Computed values

At the SevenNet-0 (machine-learned potential) level, Li₃In (space group Fm3̄m, #225) (-1.5% uniaxial strain parallel to [110]) shows an atomic volume of 18 Å³/atom. According to DFT (PBEsol), θ-alumina ((001) biaxial strain, ε = +0.8%) has an atomic volume of 10 Å³/atom. Measurements on unstrained Al2O3 (C2/m) find a volume of 9.37 Å³/atom (diffraction). At the DFT-LDA level, AgCuAl4 (space group I422) shows a crystallographic density D_x of 4.983 g/cm3, an average distance from each atom to its closest neighbor of 2.583 Å, a lattice parameter a of 6.106 Å, a unit-cell parameter c of 4.993 Å and an avg. NN distance at the Ag site (10 neighbors) of 2.601 Å. According to DFT (PBE), Mo₂Ru₃ (space group R3̄m, #166) ((101̄0) biaxial strain, ε = +1%) has an atomic volume of 15 Å³/atom. According to MACE-MPA-0 (machine-learned potential), BaTaO3 (space group Pm-3m) (on the lattice of BaPaO3) has a longitudinal wave speed c_L in a polycrystal of 3.554 km/s, a S-wave velocity of the polycrystalline material of 2.225 km/s and a Debye temperature Θ_D from the average sound velocity of 278.4 K. According to HSE06@PBE, MgCd5O6 (space group Cm) has a calculated min. direct gap of 1.356 eV. According to WC, Cs₂LiLuCl₆ (space group R3̄m, #166) has an atomic volume of 28 Å³/atom. At the r2SCAN+D3(BJ) level, WNb3Se7Te (space group P3m1) (+1.5% biaxial strain in the (0001) plane) (remark: doubtful) shows a mean density of states in a window of roughly ±0.4 eV centred on E_F of 0.551 states/eV per atom. At the HSE06@PBE level, CsAg3O2 (space group P-3m1) (-0.8% biaxial strain in the (0001) plane) shows a calculated band gap of 2.5 eV. According to PET-OMat-S (machine-learned potential), VHI (space group P63/mmc) has an atomic volume of 23 Å³/atom. According to BLYP, ordered AlP₀.₅As₀.₅ (space group R3m, #160) (+3.6% shear deformation between [0001] and [11̄00]) has a calculated band gap of 1.6 eV. According to r2SCAN meta-GGA, NbWCN (space group Pmm2, #25) ((010) biaxial strain, ε = -4.5%) has a lowest zone-center optical phonon frequency (negative if imaginary) of 216.9 cm^-1. At the DFT (PBEsol) level, AlIn3N2As2 (space group Pm) (-0.75% uniaxial strain along [100]) shows a d_max from Al to its first coordination shell of 2.022 Å and a ⟨ε_⊥⟩ of 0.257 %. At the r2SCAN meta-GGA level, Cd₃SSe₂ (space group Cm, #8) (uniaxial strain ∥ [001]: -1.5%, transverse dimensions constant) shows a calculated min. direct gap of 1.228 eV. According to GFN1-xTB (tight binding), tungsten trisulfide (WS₃) (space group Pm3̄m, #221) has a mean density of states in a window of roughly ±0.2 eV centred on E_F of 0.407 states/eV per atom and an average electron speed at the Fermi level of 2.754 10⁵ m/s. At the PET-OMat-S (machine-learned potential) level, Cu3Au-type Ni₃Pt ((001) biaxial strain, ε = +2.25%) shows an E(ε) − E(0) of 8.852 meV per atom and an average in-plane normal stress (+ tensile, − compressive) of 4.949 GPa. At the AM05 level, Hf₂GeO₆ (space group P3̄m1, #164) (remark: doubtful: it includes the strain energy of another functional's geometry) shows a heat of formation of -2.7 eV atom⁻¹. According to DFT (PBE), PbCdH₄ (space group P4/mmm, #123) (at a pressure of 4 GPa) has a mean density of states in a window of roughly ±0.2 eV centred on E_F of 0.094 states/eV per atom. According to DFT (PBE), ordered Hf₀.₅Zr₀.₅SiO₄ (space group I4̄m2, #119) (+2.4% uniaxial strain parallel to [100]) has a lowest zone-center optical phonon frequency (negative if imaginary) of 150.7 cm^-1, a direction-averaged optical dielectric constant of 4.035 and a mean long-wavelength refractive index of 2.009. According to MACE-MPA-0 (machine-learned potential), 24R-SiC (space group R3m) (-1.2% biaxial strain in the (0001) plane) has an atomic volume of 10 Å³/atom. Measurements on unstrained SiC (24-layer polytype, R3m) find a volume of 10.37 Å³/atom (diffraction). According to DFT-LDA, a sheet of ordered Mg₀.₅Zn₀.₅Cl₂ has an E_vac − E_VBM of 8.1 eV. According to DFT (PBEsol), TiNbO₄ (space group P4̄m2, #115) (at the lattice parameters of AlNbO₄) has an average distance from each atom to its closest neighbor of 1.942 Å and an avg. NN distance at the Ti site (4 neighbors) of 1.941 Å. According to PBE+U, titanium(III) phosphate (TiPO₄) (space group Cmcm, #63) ((010) biaxial strain, ε = -1%) (remark: doubtful) has a mean density of states in a window of roughly ±0.4 eV centred on E_F of 0.109 states/eV per atom. At the DFT (PBEsol) level, pyrochlore bismuth stannate (space group Fd3̄m, #227) ((001) biaxial strain, ε = +3%) shows a calculated min. direct gap of 2.575 eV. According to SevenNet-l3i5 (machine-learned potential), Zn₃As₂S₂Cl₈ (space group C2/m, #12) (at a pressure of 2 GPa) has an atomic volume of 22 Å³/atom. At the DFT (PBE) level, Cs₂MoNaF₆ (space group Fm3̄m, #225) ((111) biaxial strain, ε = -2.4%) shows a lowest zone-center optical phonon frequency (negative if imaginary) of 66.69 cm^-1. At the PET-OMat-S (machine-learned potential) level, InGa2Al3N6 (space group Cm) (+1.2% biaxial strain in the (010) plane) shows an E(ε) − E(0) of 3.646 meV per atom and an average in-plane normal stress (+ tensile, − compressive) of 4.141 GPa. At the DFT (PBE) level, elpasolite Cs2LiYCl6 (space group Fm-3m) (at 6 GPa) shows a calculated min. direct gap of 4.829 eV. Measurements on Cs2LiYCl6 (Fm-3m) at ambient pressure find a band gap of 7.5 eV (estimate from optical spectroscopy). According to DFT (PBEsol), GaAlO₃ (space group R32, #155) (R32 ordered phase, 88% dissimilar pairs) has a total energy with respect to the R3c-ordered phase of 9.400 meV per atom. At the r2SCAN meta-GGA level, PdNi₂ (space group P3̄m1, #164) shows a mean density of states in a window of roughly ±0.2 eV centred on E_F of 1.159 states/eV per atom, an average electron speed at the Fermi level of 3.267 10⁵ m/s, an electron spin polarization in an energy window around E_F of -73.48 % and a maximum local spin moment of 0.917 μB. At the WC level, a sheet of Hf₂Te₂P shows a mean density of states in a window of roughly ±0.2 eV centred on E_F of 0.330 states/eV per atom. At the MACE-MPA-0 (machine-learned potential) level, Al₂Co (space group P4/mmm, #123) shows a Debye temperature Θ_D from the average sound velocity of 569.5 K.